Computed values

Task: estimate the r2SCAN+rVV10 result for triclinic Au5BrF36RuSb5 (space group P-1).
Answer: bulk modulus 22 GPa

Task: estimate the DFT-r2SCAN result for tetragonal AlBe6CuMg4Te16Zn4 (space group I-4).
Answer: mean atomic volume 27 Å³/atom

Q: What does DFT-r2SCAN give for orthorhombic mercury telluride (space group Pmma)?
A: The ΔE_f is -0.1 eV per atom.
Experiment gives HgTe (F-43m) a formation enthalpy of -33.9 kJ/mol (298 K).

Task: estimate the DFT-r2SCAN result for monoclinic Ag5Ba6Te9 (space group Cm).
Answer: calculated E_gap 0.0 eV

Q: What does DFT-r2SCAN give for cubic copper(I) perrhenate (space group Fd-3m)?
A: The bulk modulus is 90 GPa.
When CuReO4 (I41cd) is measured, the bulk modulus is 26 GPa (295 K, synchrotron X-ray diffraction in a diamond anvil cell with helium).

Task: estimate the DFT-r2SCAN result for tetragonal As4CoCuFe4 (space group I-4).
Answer: maximum local moment m_max 2.83 μ_B, magnetic polarization J 0.96 T, abs(P(E_F)) 57 % and energy change from FM to the most stable non-FM ordering 18 meV per magnetic atom

Task: estimate the DFT-r2SCAN result for hexagonal titanium diboride.
Answer: modulus of rigidity 266 GPa and Young's modulus 596 GPa
When TiB2 (P6/mmm) is measured, the shear modulus is 263 GPa (isotropic average) and the Young's modulus is 540 GPa (C32 hexagonal).

Q: What does DFT-r2SCAN give for tetragonal Au4Li2Rb (space group P4/mmm)?
A: The mean atomic volume is 21 Å³/atom.

Q: What does evGW0 from r2SCAN give for monoclinic O8Te2Zr (space group P2)?
A: The E_g^dir (evGW₀) is 5.30 eV.

Q: What does DFT-HSE06 give for orthorhombic strontium thioaluminate (space group Fddd)?
A: The calculated E_gap is 4.8 eV.

Q: What does DFT-r2SCAN give for trigonal C2NSm2Ta (space group P-3m1)?
A: The crystallographic density D_x is 9.92 g/cc, the ΔE vs. competing phases is 81 meV per atom and the electronic DOS g(E_F) is 0.16 per eV per atom.

Q: What does r2SCAN+rVV10 give for cubic hafnium selenite (space group Pa-3)?
A: The net spin moment is 0.0 Bohr magnetons per atom.